Simulation summary

HSE06+D3 gives C₄H₉PO₄S (Pc) a mean distance from the P site to its 4 nearest neighbours of 1.405 Å.

PET-OMat-S+D3(BJ) (machine-learned potential) predicts that CuC4N6 (P42/mnm) has a formation energy of 0.35 eV per atom.

rMS-RPBEl gives PbSi₉C₂ (P3m1) a calculated band gap of 0.00 eV.

MACE-MPA-0 (machine-learned potential) predicts that Hg₂Cd₂S₃Te (P4mm) has an elastic constant C44 of 11.29 GPa, a Poisson's ratio (Hill average) of 0.379, a longitudinal speed of sound in a polycrystal of 3.062 km/s, a transverse speed of sound in a polycrystal of 1.351 km/s and an elastic Debye temperature of 155.2 K.

PET-OMat-S (machine-learned potential) gives Mo₃InO₉ (P6mm) (remark: without LO-TO splitting) a highest zone-center phonon frequency of 784 cm⁻¹.

DFT-PBEsol gives Hf₃Zr₂In₃ (Immm) (in the Hf₃Ti₂In₃ lattice) a bulk modulus of 142 GPa.

DFT-PBEsol gives LuZrSi₂ (Amm2) a formation energy of -0.92 eV per atom.

optPBE-vdW gives Mo₂WAl (P4/mmm) a volume of 15.8 Å³ per atom.

HSE06+D3 predicts that CH₃N₃O₂S (P-1) (under uniaxial strain of +1% in the [001] direction) has a lattice constant a of 5.710 Å, a lattice constant b of 5.891 Å, a lattice constant c of 7.748 Å, a density of 1.757 g/cm³, a mean distance to the nearest neighbour of 1.210 Å and a shortest distance from C to its first shell of neighbours of 1.088 Å. Measurements on CH3N3O2S (P-1) find a = 5.624, b = 5.95, c = 7.633 Å (single crystal, 120 K, single-crystal X-ray diffraction, on the paper's own axes).

SOGGA predicts that Pt₄Rh₂NiAl₇ (C2/m) has a density of states within about 0.4 eV of the Fermi level of 0.415 states/eV per atom.

DFT (r2SCAN) predicts that Zr₄Pt₂NiPd (P1) (P1 configuration, 67% heteroatomic pairs) has a formation energy of -0.89 eV per atom.

DFT (LDA) gives Nb₂NiBi (P2₁/m) a calculated band gap of 0.00 eV.